First-principles data

Compound  Space group  System  Method  Remark  Result  lab value
Rh1 Sn1 Zn1  F4̄3m, cubic  Ni_Zn defect, substitution level 1/8  r²SCAN+rVV10  -  density of states within about 0.4 eV of the Fermi level 0.497 states/eV per atom  -
Mn1 Nb2 Pd1  P4/mmm, tetragonal  Co_Pd defect, substitution level 1/8  r²SCAN+rVV10  -  density of states within about 0.4 eV of the Fermi level 0.727 states/eV per atom  -
tetragonal PbTiO3  P4mm  Li substituting for Ti, 1 in 6  SCAN+rVV10  doubtful: it includes the strain energy of another functional's geometry  substitution energy 8.59 eV  -
Ge2Si  P1  Bi substituting for Ge (site 2 of 8), 1 in 16  HSE  doubtful  substitution energy 1.63 eV  -
C1 K1 N1 S1  Pbcm, orthorhombic  (010) surface plane, 9.9 Å thick film  GGA-PBEsol  -  electron affinity 1.83 eV  -
Zr2InN  P63/mmc  W substituting for Zr, 25% W  r²SCAN  -  density of states within about 0.4 eV of the Fermi level 0.461 states/eV per atom  -
Rb4Cu3AuO8  Cm  -  HSE  -  formation energy -0.91 eV per atom  -
As1 Ba4 Bi2 H4 Mg4 Sb1  Pm, monoclinic  -  GGA-PBEsol  -  formation energy -0.72 eV per atom  -
ordered Sn₀.₅Ge₀.₅Se₀.₅Te₀.₅  Pm, monoclinic  neutral Se_Te defect, 32-atom cell, chemical potentials of the pure elements  MACE-MPA-0 (machine-learned potential)  -  formation energy -0.17 eV  -
Au2 Ba1 Ca2  Cmc2₁, orthorhombic  Sr_Ba defect, substitution level 1/6  r²SCAN  -  density of states within about 0.4 eV of the Fermi level 0.661 states/eV per atom  -
Ag1 Ba1 Zn2  R3m, rhombohedral  -  PET-OMAD-S (machine-learned potential)  -  shear modulus (Hill average) 14.62 GPa; Young's modulus (Hill average) 39.27 GPa; elastic constant C11 83.61 GPa; elastic constant C12 40.37 GPa; elastic constant C13 20.00 GPa; elastic constant C33 59.36 GPa  -
1T-niobium disulfide  -  Sb_Nb defect, substitution level 1/9  HSE06+D3(BJ)  doubtful: it includes the strain energy of another functional's geometry  substitution energy 2.56 eV  -
CuMn5S8  I-4m2  -  PBEsol+DMFT  -  largest lasting moment of a d shell in the paramagnet 3.748 μB; largest instantaneous moment of a d shell 3.894 μB  -
Ti2N  P-31m  -  r²SCAN+D3(BJ)  -  volume 12.0 Å³ per atom  Ti2N (I41/amd): volume = 12.58 Å³/atom (diffraction)
ordered Mg₀.₄Cd₀.₄Zn₀.₂S  Imm2, orthorhombic  Cl_S defect (site 5 of 5), substitution level 1/15  GGA-PBEsol  -  substitution energy 1.04 eV  -
Co1 Ru1 Y2  Fm3̄m, cubic  (110) surface plane, 11.8 Å thick film  HSE12s  -  calculated band gap 0.00 eV  -